DFT results

crystal  space group  system  method  remark  result  measured
Fe6CoSi  P4/mmm  -  PBEsol+DMFT  -  calculated E_gap 0.00 eV  -
Au2TeS  Cmc21  -  HSE06  -  calculated E_gap 0.00 eV  -
ZrAu8  I4/mmm  -  PBEsol  -  E_f -0.19 eV per atom  -
Pd5Co2Sn  I4/mmm  -  MACE-MPA-0 (machine-learned potential)  -  lowest Γ-point phonon frequency excluding acoustic modes (imaginary reported as negative) 80.56 cm^-1  -
zinc blende magnesium telluride  -  -  GLLB-SC  -  calculated direct gap Eg,dir 4.612 eV  band gap 3.67 eV (2 K)
Cs2MnI6  Fm-3m  -  optB86b-vdW  doubtful: it includes the strain energy of another functional's geometry  E_f -1.25 eV per atom  -
Cs2H2Te  C2/c  -  HSE06  -  calculated direct gap Eg,dir 3.672 eV; Voigt–Reuss–Hill shear modulus 2.09 GPa; VRH-averaged elastic modulus E 5.87 GPa; Poisson's ratio (Voigt–Reuss–Hill average) 0.407; longitudinal sound speed in the polycrystalline material 1.908 km/s; polycrystalline shear wave velocity 0.756 km/s  -
MgAg2HfSe4  I-4  -  BEEF-vdW  -  calculated direct gap Eg,dir 2.235 eV  -
SrCaNi8Sn4  I422  -  r2SCAN  -  a 7.751 Å; c lattice constant 7.751 Å; mass per unit volume 7.646 g cm⁻³; mean distance to the closest neighbouring atom 2.594 Å  -
WMoSi4C6  P3m1  -  PBEsol  -  density of electronic states g(E) within roughly 0.4 eV on either side of the Fermi level 0.320 states/eV per atom  -
LiLuRhSb  F-43m  -  HSE06  -  E_f -1.02 eV per atom  -
SrP2PtO6  R-3  on the lattice of SrB2PtO6  HSE06  -  calculated direct gap Eg,dir 2.789 eV; median of the energy distribution of optical transitions 8.212 eV  -
AgAu2Sn  Cmc21  -  SevenNet-0 (machine-learned potential)  doubtful: it relaxed to a cell whose proportions differ from the given one's by over 8%  E_f -0.07 eV per atom  -
OsAl2B2  P4/mbm  keeping the FeAl2B2 lattice  HSE06  -  calculated E_gap 0.00 eV  -
PbSnS2  Amm2  -1% biaxial strain parallel to (001)  r2SCAN+rVV10  -  me* 0.21 m_0  -
Mg6Te5Se  C2/m  sheared by +2.4% between the [001] and [010] axes  PBEsol  doubtful  me* 0.23 m_0  -
Sn6Cd2TeSe7  I4/mmm  -  r2SCAN  -  cell volume per atom 26.8 Å³ per atom  -
Sc4CSeS2  F222  -  r2SCAN+D3(BJ)-ATM  -  cell volume per atom 17.1 Å³ per atom  -
V6NiP  Pm-3  -  HISS  -  magnetic moment 0.60 Bohr magnetons per atom  -
InGa2Al3P6  P3m1  -  PET-OMat-S (machine-learned potential)  without LO-TO splitting  highest optical phonon frequency at Γ 453 cm^-1  -
MnRhNiZn  Pmmm  -  SevenNet-0 (machine-learned potential)  -  E_f -0.24 eV per atom  -
β-Y2Si2O7  C2/m  at 3 GPa  PET-OMat-S (machine-learned potential)  -  cell volume per atom 13.0 Å³ per atom  Y2Si2O7 (C2/m) at ambient pressure: volume 12.92 Å³/atom (280 K, diffraction)
Ti3GeO  Pm-3m  -  LDA  -  density of electronic states g(E) within roughly 0.2 eV on either side of the Fermi level 1.680 states/eV per atom; maximum local spin moment 0.000 μB  -
YAu2SnAl  P4/nmm  -  SevenNet-l3i5 (machine-learned potential)  without LO-TO splitting  highest optical phonon frequency at Γ 266 cm^-1  -